DFT results

compound, space group, system, method, remark, result, expt.
Ga1 Hf1 Pt2, "P63/mmc, #194", "under biaxial strain of +1.5% in the (11-20) plane, other dimensions fixed", r2SCAN, without LO-TO splitting, highest optical phonon frequency at Γ 213 cm-1, -
aluminium antimonide, "P42/mnm, #136", -, PET-MAD-S 1.6 (machine-learned potential), -, "κl,avg (300 K) 18.48 W m⁻¹ K⁻¹; lattice thermal conductivity perpendicular to the c axis at room temperature 15.75 W m⁻¹ K⁻¹; c-axis lattice thermal conductivity at room temperature 23.94 W m⁻¹ K⁻¹; average κL at room temperature (isotopically pure) 18.84 W m⁻¹ K⁻¹", "AlSb (cubic, F-43m): thermal conductivity = 0.57 W/(cm K) (300 K); AlSb (zincblende, F-43m): thermal conductivity = 0.56 W/(cm K) (300 K), thermal conductivity = 0.56 W/(cm K) (polycrystal, 300 K, large grain)"
Ge1 Ni1 Zr1, "P63mc, #186", -, LDA, -, E_form -0.87 eV per atom, -
ordered Ga0.5Al1.5BP3, "P3m1, #156", lattice fixed to that of GaAl3B2As6, HSE06, -, computed direct band gap 1.477 eV, -
Ni1 Si1 Ta1, "F-43m, #216", -, AM05, -, atomic volume 14.7 Å³/atom, -
Be3 Cd3 Se2 Te4, "P3m1, #156", -, PBEsol, -, E_form -0.31 eV per atom, -
Pd2CuAl3, P4/mmm, -, PET-OMat-S (machine-learned potential), -, bulk modulus B0 136 GPa, -
V4 W1 Zr1, "F-43m, #216", -, PBEsol, -, atomic volume 14.8 Å³/atom, -
Mo3 Nb5, "P4/mmm, #123", at p = 6 GPa, r2SCAN+SOC, -, DOS near EF (about ±0.2 eV) 0.712 states/eV per atom, -
Cl1 Se1 V1, "C2/m, #12", lattice fixed to that of VSCl, rVV10, -, mean distance to the closest neighbouring atom 2.446 Å; mean distance d_avg of the 3 nearest atoms from the Se site 2.433 Å, -
Ni2 Pt7, "P-31m, #162", (11-20)-plane biaxial strain: +0.8%, HSE12s, -, computed band gap 0.00 eV, -
In1 La1 Si1 Sn1, "Pmmm, #47", -, HISS+SOC, -, computed band gap 0.00 eV, -
Ba4Te3Se, Pm-3m, on the lattice of Ba4PoTe3, PBEsol, -, computed direct band gap 1.633 eV, -
Al1 Ga1 S1 Se2, "R3m, #160", -, HSE06+D3, without LO-TO splitting, highest optical phonon frequency at Γ 423 cm-1, -
Mo2PtNi, Pmmm, -, PBEsol, -, atomic volume 13.9 Å³/atom, -
Hg3 Se1 Sn1 Te3, "P4/mmm, #123", -, LDA, without LO-TO splitting, highest optical phonon frequency at Γ 146 cm-1, -
hafnium germanate, "I41/amd, #141", -, HSE06+BSE, -, n_BSE(589 nm) 2.013, -
dipotassium ditelluride, "P63/mmc, #194", -, optPBE-vdW, -, lowest optical-branch frequency at the BZ center (negative for an imaginary mode) 33.13 cm-1, -
Ca1 Se2 Zr1, "P63/mmc, #194", -, MS1, doubtful: the gap is so narrow that the bands may be inverted, average electron effective mass 0.62 m₀, -
In1 N1 Ti2, "C2/m, #12", -, PBEsol, -, DOS near EF (about ±0.4 eV) 0.579 states/eV per atom, -
Ba2 La1 O6 Ru1, "P-1, #2", (100)-plane biaxial strain: +0.5%, HSE06, not the ground state, computed band gap 2.22 eV, -
Al1 La1 Zn3, "I4mm, #107", -, r2SCAN+rVV10, -, atomic volume 19.5 Å³/atom, -
Cl1 H1 O1 Th1, "R-3m, #166", -, r2SCAN+D3(BJ), -, hole effective mass (harmonic mean over directions) 0.938 m₀, -
Sr3OS2, P-3m1, -, TM, -, average electron effective mass 0.44 m₀, -
Hf2 S3 Se3 Zr1, "P3m1, #156", at p = 1 GPa, HSE06+D3, -, atomic volume 23.3 Å³/atom, -
KSnSe2S, P-1, -, PBEsol, -, transverse sound velocity vt of the polycrystalline aggregate 1.399 km s⁻¹; elastic Debye temperature θD 150.4 K, -
AlN, Fm-3m, -, CHGNet 0.3.0 (machine-learned potential), -, atomic volume 8.4 Å³/atom, AlN (P63mc): volume = 10.43 Å³/atom (diffraction)
Au1 Ge1 O5 Ta1, "C2/c, #15", -, MACE-MPA-0 (machine-learned potential), without LO-TO splitting, highest optical phonon frequency at Γ 857 cm-1, -
dicalcium cuprate, "Immm, #71", -3% [100] uniaxial strain, LDA (VWN), -, computed band gap 0.00 eV, unstrained Ca2CuO3 (Immm): band gap = 1.7 eV (electron spectroscopy)
Cd5 S2 Te4 Zn1, "P3m1, #156", -, r2SCAN, -, lowest optical-branch frequency at the BZ center (negative for an imaginary mode) 19.30 cm-1, -
Cs2 I2 K2 O1, "I4/mmm, #139", -, SCAN, -, hole effective mass (harmonic mean over directions) 3.046 m₀, -
TaN, P-62m, -, PBEsol, -, DOS near EF (about ±0.2 eV) 0.098 states/eV per atom; orientationally averaged unscreened plasma frequency 3.266 eV; intraband plasma frequency ωp (E ∥ ab) 3.262 eV; unscreened plasma frequency along c 3.273 eV; mean ρ0 × λ over crystal directions 34.37 10⁻¹⁶ Ω m²; (ρλ)_ab 33.38 10⁻¹⁶ Ω m², -